Compound	Space group	System	Method	Remark	Result	observed
orthorhombic C2H6Cl5TaTe	Cmc21	-	HSE06+D3(BJ)	doubtful	effective mass of electrons 4.74 m_0	-
NaCl-type sodium hydride	-	-	AM05	-	cell volume per atom 14.2 Å³ per atom	volume = 14.53 Å³/atom (diffraction)
tetragonal Y2Ni4AlSi3	P-4m2	-	r2SCAN	-	cell volume per atom 15.0 Å³ per atom	-
Ba3Zn4Ge2	C2/m	-	PBEsol	-	ΔHf -0.38 eV per atom	-
MnPd10	C2/m	-	PBEsol+SOC	-	net spin moment 0.45 μB per atom	-
tetragonal Pt12CoNi2	I4/m	-	LDA	-	net spin moment 0.29 μB per atom	-
orthorhombic Ba2ZnS3	Pnma	-	r2SCAN	-	harmonic mean of the directional hole effective masses 0.792 m_0	-
trigonal RbNaRhF6	P312	-	PBEsol	-	density ρ 3.297 g/cm³; avg. NN distance rNN 2.060 Å; a-axis lattice constant 5.697 Å; c 5.828 Å; avg. NN distance at the Rh site (6 neighbors) 1.918 Å	-
orthorhombic BaSr2CaS4	Cmmm	ε_biax = -3% in the (001) plane, all other strains zero	PBE0	-	calculated minimum vertical band gap 3.803 eV	-
rhombohedral PtIr2Ge4	R-3m	-	MACE-MPA-0 (machine-learned potential)	-	cell volume per atom 17.3 Å³ per atom	-
trigonal germanium dibromide (GeBr2)	P-3m1	-	vdW-DF-C09	-	C33 29.72 GPa; C44 10.85 GPa; Poisson's ratio νH in the Hill approximation 0.277	-
hexagonal MnMoIr6	P-6m2	magnetic ordering: 120° spiral	LDA	-	largest local spin magnetic moment μ_spin 1.775 μB	-
rhombohedral Li3AsS3Te	R3m	-	PBEsol	-	density ρ 2.320 g/cm³; avg. NN distance rNN 2.325 Å; a-axis lattice constant 9.056 Å; c 9.662 Å; avg. NN distance at the Li site (4 neighbors) 2.569 Å	-
cubic Ba2IrO6	Fm-3m	-	TM	-	calculated bandgap 0.00 eV	-
trigonal Mg6SeS2Te3	P31m	+1% isotropic strain within the (0001) plane	r2SCAN+D4	-	energy difference ΔE with respect to the unstrained lattice 1.310 meV per atom; mean biaxial stress (tension positive) 0.758 GPa	-
hexagonal SrLiAs	P63/mmc	-	PBEsol	-	ΔHf -1.04 eV per atom	-
hexagonal Nb4Zn3	P6/mmm	-	PBEsol	-	bulk elastic modulus 172 GPa	-
tetragonal CdMgTiSe4	I-4	-	PBEsol	-	ΔHf -0.83 eV per atom	-
monoclinic VAg4	C2/m	-	PBEsol+DMFT	-	largest screened d-shell local moment in the paramagnetic phase 3.309 μB; maximum equal-time d-shell moment 3.498 μB	-
monoclinic Rb2InGaAs2O	Cm	under an applied pressure of 1 GPa	DD-RSH-CAM	-	calculated minimum vertical band gap 1.945 eV	-
4H-SiC	P63mc	-	PET-OMat-S (machine-learned potential)	-	GH 185.0 GPa; VRH Young's modulus 430.0 GPa; C11 484.0 GPa; C12 102.8 GPa; C13 49.28 GPa; C33 537.5 GPa	Young's modulus = 440 GPa (4-layer polytype, ceramic, mixed 4H/6H, powder with 0.22 wt% O, 3.19 g/cm3), C11 = 507 GPa (4H, 298 K, Brillouin scattering), C12 = 95 GPa (hexagonal (4H, 6H), single crystal, one value given for both 4H and 6H), C13 = 52 GPa (4H, 300 K), C33 = 553 GPa (4H, 300 K); SiC (phase not stated): shear modulus = 181 GPa (sublimed, 3.157 g/cm3)
trigonal Ga3Al3As4Sb2	P3m1	-	SCAN+rVV10	-	cell volume per atom 24.8 Å³ per atom	-
Ag2Cd2InGa	Pm	-	r2SCAN	-	cell volume per atom 20.0 Å³ per atom	-
CoC4N2H4I2	Cmmm	-	rVV10	without LO-TO splitting	top zone-centre optical mode 3170 cm-1	-